tetragonal MgCdS2 (magnesium cadmium sulfide) (P-4m2, No. 115) | r2SCAN | optical dielectric constant calculated with r2SCAN 4.52
rhombohedral Al2CaAs2O7 (R32, No. 155) | r2SCAN | optical dielectric constant calculated with r2SCAN 3.03
kesterite SnBeCu2Se4 | r2SCAN | optical dielectric constant calculated with r2SCAN 11.04
monoclinic InSb3Te6 (P2_1/m, No. 11) | r2SCAN | optical dielectric constant calculated with r2SCAN 23.49
rhombohedral Bi7Ca12Ge12SbO48 (R-3, No. 148) | r2SCAN | optical dielectric constant calculated with r2SCAN 4.13
CuP2 (P21/c) | r2SCAN | optical dielectric constant calculated with r2SCAN 14.49; vs measured: CuP2 (monoclinic, P21/c): electronic permittivity 10.5 (film, 300 K, spectroscopic ellipsometry)
rhombohedral Y6WO12 (yttrium tungsten oxide) (R-3, No. 148) | r2SCAN | optical dielectric constant calculated with r2SCAN 4.21
trigonal Li2BaS2 (lithium barium sulfide) (P-3m1, No. 164) | r2SCAN | optical dielectric constant calculated with r2SCAN 4.11
hexagonal Bi2Ge3O9 (P6_3/m, No. 176) | r2SCAN | optical dielectric constant calculated with r2SCAN 3.73
orthorhombic VAsO4 (Pbcn, No. 60) | r2SCAN | optical dielectric constant calculated with r2SCAN 4.53
Ag2MgGeTe4 (I-42m) | r2SCAN | optical dielectric constant calculated with r2SCAN 10.30
tetragonal HfSiO4 (I4_1/amd, No. 141) | r2SCAN | optical dielectric constant calculated with r2SCAN 3.71; vs measured: HfSiO4 (phase not stated): electronic permittivity 3.8